hexagonal Co3Ti3Ge2Si in P-62m was studied in DFT-r2SCAN (remark: doubtful: it includes the strain energy of another functional's geometry), where its ΔE_f equals -0.63 eV per atom.
B3 AlP (-3% biaxial (110) strain at constant perpendicular cell length) was studied in DFT-PBEsol, where its strain energy E_s equals 25.47 meV/atom and its average in-plane stress (tensile positive) equals -6.973 GPa.
monoclinic WZrSe4 in P2/m was studied in rev-vdW-DF2, where its mean Se-site bond distance (CN = 3) equals 2.626 Å.
orthorhombic BiSbO4 in Cmmm was studied in SevenNet-l3i5 (machine-learned potential), where its bulk modulus K equals 139 GPa.
Within DFT-PBE, Mg2Zn3O5 in Cm is found to have a ΔE_f of -1.92 eV per atom.
Within DFT-r2SCAN, InSb is found to have a Vickers hardness H_V from an empirical formula of 3.384 GPa, a polycrystalline longitudinal sound velocity of 3.626 km s⁻¹, an isotropic aggregate V_S of 2.005 km s⁻¹ and a Debye temperature from elastic wave velocities of 202.9 K. In experiments on it, the microindentation hardness is 2.21 GPa, the longitudinal speed of sound is 3.59 km/s (293 K), the transverse speed of sound is 1.91 km/s (293 K) and the Debye temperature is 207 K.
WMoN in P2/m (+1.5% shear strain between [010] and [100]) was studied in DFT-r2SCAN, where its density of states within about 0.2 eV of the Fermi energy equals 0.528 states/eV per atom, its strain energy E_s equals 0.936 meV/atom and its shear stress τ equals 1.569 GPa.
Within DFT (LDA), rhombohedral PrCd3 in R-3m (remark: doubtful) is found to have a density of states within about 0.4 eV of the Fermi energy of 2.291 states/eV per atom.
tetragonal ordered Ba0.5Sr0.5TiO3 in P4/mmm (-2.4% [110] uniaxial strain, lateral dimensions fixed) was studied in DFT-PBEsol, where its strain energy E_s equals 8.096 meV/atom and its uniaxial stress (tension positive) equals -8.878 GPa.
Al2Ga2SiO8 in C2/m (+0.8% uniaxial strain along [100]) was studied in DFT (LDA), where its harmonic average of the effective mass of holes over crystal directions equals 3.304 m0.
Within PET-OMat-S (machine-learned potential), fluorite-type LuH2 (-1% equibiaxial strain in (001)) is found to have a strain energy E_s of 0.871 meV/atom and an average in-plane stress (tensile positive) of -1.377 GPa.
defect chalcopyrite Ga2HgSe4 (uniaxial [001] strain of -0.75%) was studied in DFT-PBE, where its theoretical energy band gap equals 1.06 eV. Experiment gives unstrained Ga2HgSe4 (I-4) a band gap of 1.95 eV.
rhombohedral Al4Ni3Co in R3 was studied in AM05 (remark: doubtful: it includes the strain energy of another functional's geometry), where its ΔE_f equals -0.58 eV per atom.
monoclinic ZrMgO3 in Cm (-2.4% equibiaxial strain in (001)) was studied in GLLB-SC, where its harmonic average of the effective mass of holes over crystal directions equals 1.593 m0.
trigonal ordered Mg2Sn0.5Si0.5O4 in P3m1 was studied in revTPSS, where its harmonic average of the effective mass of holes over crystal directions equals 3.188 m0.
Within PET-OMat-S (machine-learned potential), TaWCN in P-6 is found to have a ΔE_f of -0.39 eV per atom.
tetragonal Al5CoMoTi in P4/mmm was studied in DFT-PBE, where its density of states within about 0.2 eV of the Fermi energy equals 0.741 states/eV per atom, its G_VRH equals 64.63 GPa, its VRH Young's modulus equals 167.2 GPa, its elastic constant C11 equals 184.1 GPa, its elastic constant C12 equals 151.5 GPa and its elastic constant C13 equals 79.18 GPa.
monoclinic HgMn8Ta3 in Cm was studied in DFT-PBE, where its net spin moment equals 0.00 μB per atom.
orthorhombic Sn8AuPd in C222 (uniaxial [010] strain of -1.6%) was studied in MACE-MPA-0 (machine-learned potential), where its atomic volume equals 25.3 Å3/atom.
Within DFT (LDA), orthorhombic ordered CuIn0.5Ga0.5O2 in Pnnm (+1% equibiaxial strain in (100)) is found to have a theoretical minimum direct band gap of 0.345 eV.
trigonal ordered Hg0.25Cd0.75S0.75Se0.25 in P3m1 was studied in DFT-PBE, where its elastic constant C44 equals 13.73 GPa, its ν (Hill average) equals 0.358, its polycrystalline longitudinal sound velocity equals 3.628 km s⁻¹, its isotropic aggregate V_S equals 1.707 km s⁻¹ and its Debye temperature from elastic wave velocities equals 190.1 K.
cubic CaF2 in Fm-3m (shear strain of +4.5% between the [001] and [110] directions) was studied in DFT-r2SCAN (remark: doubtful), where its harmonic average of the effective mass of holes over crystal directions equals 1.989 m0.
Within DFT-PBEsol, PtCuSn2 in P-3m1 (-0.8% biaxial strain in the (0001) plane) is found to have a lattice parameter a of 4.095 Å, a lattice parameter c of 5.249 Å, a crystallographic density D_x of 10.80 g/cm^3, a mean nearest-neighbour (NN) spacing of 2.660 Å, a minimum distance from Cu to its nearest neighbors of 2.625 Å and a longest Cu–neighbour distance in the first coordination sphere of 2.696 Å.
Within rigid-ion Morse (force field), beta-quartz GeO2 in P6222 is found to have an atomic volume of 17.1 Å3/atom. In experiments on GeO2 (P42/mnm), the volume is 9.23 Å³/atom (diffraction).